Simulation summary

Formula & Symmetry & Case & Functional & Volume [Å3/atom] & experiment \\
\hline
In3RbNa2BiAs & P3m1 & - & r2SCAN & 34.8 & - \\
rhombohedral As$_4$Se$_3$ (tetraarsenic triselenide) & R-3m, No. 166 & - & rev-vdW-DF2 & 22.8 & - \\
tetragonal Ir1 Ti1 & P4/mmm, No. 123 & uniaxial [110] strain of -1.6% & HSEsol & 14.4 & unstrained Ir1 Ti1 (P4/mmm): volume = 14.74 Å³/atom (diffraction) \\
monoclinic benzene (C6H6) & P21/c & at 1.5 GPa & HSE06+D3 & 8.5 & C6H6 (P21/c) at ambient pressure: volume = 8.51 Å³/atom (296 K, diffraction) \\
trigonal Ge2 S1 Se2 Sn1 & P-3m1, No. 164 & - & PBEsol & 22.1 & - \\
monoclinic ordered LaTa$_{0.5}$Nb$_{0.5}$O$_4$ & C2, No. 5 & biaxially strained by +1.6% in the (100) plane & HSE06 & 14.0 & - \\
monoclinic Ag2 Ba2 Hf1 S5 & C2/m, No. 12 & - & PET-MAD-S 1.6 (machine-learned potential) & 24.0 & - \\
Cu & Fm-3m & - & BEEF-vdW & 12.3 & volume = 11.49 Å³/atom (180 K, diffraction) \\
SrCaTe4 & P4/nbm & - & HSE06 & 33.1 & - \\
orthorhombic ordered Ga$_{0.625}$Al$_{0.375}$P & Amm2, No. 38 & - & PBEsol & 20.2 & - \\
L10 AuCu & - & biaxially strained by -4.5% in the (100) plane & PBEsol & 14.0 & unstrained AuCu (P4/mmm): volume = 14.39 Å³/atom (diffraction) \\
monoclinic Cd2 P4 Sr3 & C2/m, No. 12 & - & SOGGA & 23.7 & - \\